Computed values

- TaTc [Pm-3m, No. 221], (211) surface: DFT (r2SCAN) surface energy 3.42 J/m²
- ScAsO4 [Cmmm], temperature: 300: DFT (r2SCAN) lattice thermal conductivity along c at 300 K by the Boltzmann equation in r2SCAN 31.61 W/(m K)
- Bi8Cr3Fe5O24 [P1, No. 1]: r²SCAN+U density 8.40 g/cm³, energy above competing phases 16 meV/atom
- Ba2GeP4 [I-42d]: DFT (r2SCAN) density 4.15 g/cm³, energy above competing phases -3 meV/atom, cohesive energy 3.94 eV/atom
- InS2Sc [R-3m, No. 166], (0001) surface: r²SCAN+rVV10 surface energy 0.21 J/m²
- BiSSbSe3 [Cm, No. 8], temperature: 600, bands: hse06, doping: 19: r²SCAN's bands fitted to HSE06's (with spin-orbit coupling) band gap of the bands used, in HSE06 with spin-orbit coupling, negative for an overlap 1.04 eV
- HgPd3Au4Po4Te6 [C2/m]: DFT (r2SCAN) density 10.30 g/cm³, energy above competing phases 96 meV/atom, cohesive energy 2.81 eV/atom, states at Fermi level 0.51 per eV per atom
- AgGa2Ge2As5 [C2], temperature: 300, grain: 50: DFT (r2SCAN) (remark: without scattering by electrons; metallic, and in good metals electrons carry most of the heat; the lattice part leaves out scattering by electrons, so may be too high) lattice thermal conductivity in its best direction at 300 K by the Boltzmann equation in r2SCAN 7.94 W/(m K), mean lattice thermal conductivity with one isotope of each element at 300 K by the Boltzmann equation in r2SCAN 7.77 W/(m K), lattice thermal conductivity along a at 300 K by the Boltzmann equation in r2SCAN 7.67 W/(m K), lattice thermal conductivity along b at 300 K by the Boltzmann equation in r2SCAN 7.55 W/(m K), lattice thermal conductivity along c at 300 K by the Boltzmann equation in r2SCAN 7.89 W/(m K)
- Bi2CaLi2Na2 [R-3m, No. 166]: HSE06+D3 formation energy -0.73 eV per atom
- digallium pentatelluride [I4/m, No. 87], temperature: 300: Boltzmann equation in r²SCAN+rVV10 mean lattice thermal conductivity at 300 K by the Boltzmann equation in r2SCAN 3.10 W/(m K), lattice thermal conductivity in its worst direction at 300 K by the Boltzmann equation in r2SCAN 2.54 W/(m K), ratio of the best direction's lattice thermal conductivity to the worst's at 300 K by the Boltzmann equation in r2SCAN 1.67, mean width of the phonons, as a share of their frequency, at 300 K by the Boltzmann equation in r2SCAN 1.17 %, share of the lattice thermal conductivity that is tunnelling between modes at 300 K by the Boltzmann equation in r2SCAN 1.55 %
- CoGa3Na4O8 [R-3m, No. 166], (02-21) surface, non-spin-polarized: r²SCAN+rVV10 surface energy 1.43 J/m²
- In(OH)3 [R-3], carriers: electrons: hybrid DFT (HSE06) least vertical distance from the electrons' band to the next, near its edge, in HSE06, up to 5 eV 4.29 eV
- GaNbSi [I4_1/amd, No. 141]: DFT (r2SCAN) shear modulus 114 GPa, Young's modulus 276 GPa
- ordered Mg0.5Hg0.5Sb [P2_1/c, No. 14]: DFT (r2SCAN) magnetic moment 0.00 μB per atom
- O14Si4SrTa2 [Cm, No. 8]: DFT (r2SCAN) bulk modulus 97 GPa
- LiCoGa2 [Fm-3m]: r²SCAN+rVV10 (remark: the magnetic order is undecided) largest atomic moment 0.50 μB, magnetisation 0.00 T, size of the spin polarisation at Fermi level 0.00 %, lead of parallel spins over the best other order -3 meV per magnetic atom
- GePbSn2Te4 [Cm, No. 8], temperature: 600, bands: hse06, carriers: holes, doping: 19: strained cells' levels (r²SCAN, without spin-orbit coupling) holes' deformation potential 4.0 eV
- LiCuO [I4/mmm]: DFT (r2SCAN) shear modulus 36 GPa, Young's modulus 93 GPa
- CsGe2Br5 [P1], (-111) surface: DFT (r2SCAN) surface energy 0.08 J/m²
- As2Be3SiTe2 [P-4m2, No. 115], temperature: 300: Boltzmann equation in r²SCAN+rVV10 mean lattice thermal conductivity in r2SCAN with dispersion forces at 300 K 67.0 W/(m K), lattice thermal conductivity in its worst direction at 300 K by the Boltzmann equation in r2SCAN 42.93 W/(m K), ratio of the best direction's lattice thermal conductivity to the worst's at 300 K by the Boltzmann equation in r2SCAN 1.84, mean width of the phonons, as a share of their frequency, at 300 K by the Boltzmann equation in r2SCAN 0.21 %, share of the lattice thermal conductivity that is tunnelling between modes at 300 K by the Boltzmann equation in r2SCAN 0.07 %
- C15 Fe2Gd [Fd-3m, No. 227]: DFT (r2SCAN) formation energy 0.00 eV per atom; vs experimental value: formation enthalpy -35 kJ/mol (at 298 K, by solution calorimetry)
- FGT [P6_3/mmc, No. 194]: DFT (r2SCAN) (remark: the magnetic order is undecided) largest atomic moment 2.80 μB, magnetisation 0.68 T, size of the spin polarisation at Fermi level 28 %, lead of parallel spins over the best other order 4 meV per magnetic atom; vs experimental value: ordered moment 1.625 μB (for Fe, saturation moment per Fe at 0 K), saturation moment per atom 0.7391 μB (2 K, vibrating-sample magnetometry)
- magnesium tungstate [C2/m, No. 12]: r²SCAN+U bulk modulus 94 GPa; vs experimental value: MgWO4 (P2/c): bulk modulus 144 GPa (single crystal, high-pressure single-crystal diffraction of Macavei and Schulz)
- CdI2-type zirconium ditelluride: r²SCAN+D4, for the best-conducting or the mean polarisation photon energy at which transitions between bands give an ε2 of 1 for the best-conducting or the mean polarisation 0.65 eV